Calculated properties

optPBE-vdW gives CrBrI2 in #40 (remark: not the ground state) a volume of 34.8 Å³/atom. DFT-PBEsol gives Ir2B3 in P63/mmc a volume of 10.0 Å³/atom. DFT-r2SCAN gives RhPdNi2Ga2 in #99 a volume of 13.2 Å³/atom. DFT-PBEsol gives Mn3FePd2 in #123 a volume of 13.0 Å³/atom. DFT-HSE06 predicts that yttrium fluoride (YF3) in #59 has a volume of 11.9 Å³/atom. In experiments on YF3 (Pnma), the volume is 11.96 Å³/atom (diffraction). DFT-PBEsol predicts that Ir3Pt9Al4 in #38 has a volume of 14.4 Å³/atom. DFT-r2SCAN predicts that Y6Ir3CoNi2Zn3 in #44 has a volume of 19.2 Å³/atom. DFT-r2SCAN predicts that ZnVO3 in C2/c (no spin) has a volume of 10.6 Å³/atom.